Simulation summary

With PBEsol, we obtain for LaZnSn2 (P21/m) a calculated band gap of 0.00 eV. With HLE17, we obtain for HgSnBi2 (Fm-3m) (at 1.5 GPa) a calculated band gap of 0.00 eV. Calculations on Mg2Pb5S5Se2 (Cm, no. 8) (-2% [010] uniaxial strain) with GW (G0W0@PBEsol) yield a calculated band gap of 0.70 eV. Calculations on Ag5Al2 (I4/mmm, no. 139) (7.5 GPa) with MS0 yield a calculated band gap of 0.00 eV. Calculations on GaB4As3PSb (P1, no. 1) with HSE06 yield a calculated band gap of 1.54 eV. With HSE06@PBE, we obtain for RbCdCO3H (P-6m2, no. 187) a calculated band gap of 2.60 eV. With r2SCAN+rVV10, we obtain for Pb4Cd2O4BrCl3 (P1) (+0.75% biaxial strain in the (010) plane) a calculated band gap of 2.65 eV. Calculations on NbAs2 (C2/m, no. 12) (-3% biaxial (100) strain at constant perpendicular cell length) with HSE06 yield a calculated band gap of 0.00 eV. When unstrained NbAs2 (C2/m) is measured, the band gap is 0 eV (a metal, no gap). With HSE06, we obtain for AuSi4Sb2 (C2/m, no. 12) (+2% biaxial (001) strain at constant perpendicular cell length) a calculated band gap of 0.00 eV. Calculations on BiInS3 (R3m, no. 160) (at the lattice parameters of BiInSe3) with r2SCAN+D4 yield a calculated band gap of 1.48 eV. In experiments on BiInS3 (Pnma), the band gap is 1.3 eV (film, 500 nm, optical absorption). Calculations on In3GaP3Bi (Cm) with HLE17 yield a calculated band gap of 0.00 eV. With HSE06, we obtain for Pb3Ge2Sn (I-4m2) (-0.75% biaxial strain in the (001) plane) a calculated band gap of 0.00 eV. With HSE06, we obtain for ZrAuIn (F-43m, no. 216) a calculated band gap of 0.68 eV. With HSE06+D3, we obtain for C18H10Cl2O2S2 (P-1) (at 4 GPa) a calculated band gap of 1.86 eV. As measured, C18H10Cl2O2S2 (P-1) at ambient pressure has an optical gap of 2.08 eV (295 K, optical spectroscopy). Calculations on La3Ni2S6 (I4/mmm, no. 139) with HSEsol yield a calculated band gap of 0.00 eV. With LAK, we obtain for Cd2Ge3O8 (C2/m) (-1.2% uniaxial strain along [100]) a calculated band gap of 2.64 eV.